Simulation summary

Al₃NiTi₂, film with its surfaces parallel to the (101̄0) planes, thickness: approx. 9 Å, indexing: ordered cell, substitution: Si for outermost Al by HSE12 => net spin moment 0.41 μB/atom
Y₂Sc₂GeBiTe₂ [P2/m, #10] by r2SCAN meta-GGA => polycrystalline shear wave velocity 2.556 km s⁻¹, Debye temperature from elastic constants 280.2 K
Ag₅Au₃(100) surface [I4̄m2, #119], film 10.2 angstroms in thickness by DFT (PBEsol) => WF 4.64 eV
Ca8Bi5S [I-4], neutral Ca vacancy (9-fold site), 28-atom cell, from the pure elements by WC (remark: doubtful: it includes the strain energy of another functional's geometry) => defect formation enthalpy ΔH_f 2.70 eV
CaSr₂BaSb₂O(100) surface [I4mm, #107], film 9.9 angstroms in thickness by DFT-LDA => ionization energy 2.16 eV
AlCuPt₂ [P4/mmm, #123], In on the Pt site (InPt), 1 out of 16 by BEEF-vdW => DOS within ~0.4 eV of E_F 0.244 states/eV per atom
K2NiF4-type barium orthostannate by HSE06 hybrid DFT => a-axis length 4.155 Å, length of lattice vector c 13.26 Å, ρ_calc 6.635 g/cm3, average nearest-neighbour interatomic distance 2.229 Å, minimum distance between any two atoms 2.061 Å [experiment: a = 4.146, c = 13.29 Å (powder X-ray diffraction); Ba2SnO4 (I4/mmm): density 6.4 g/cm³ (nanostructure, experimental, nanocrystalline powder, hydrostatic in toluene)]
W [Pm-3n], Si substituting for W (12-fold site), 1 in 32 by DFT (PBEsol) (remark: doubtful) => substitutional energy 0.00 eV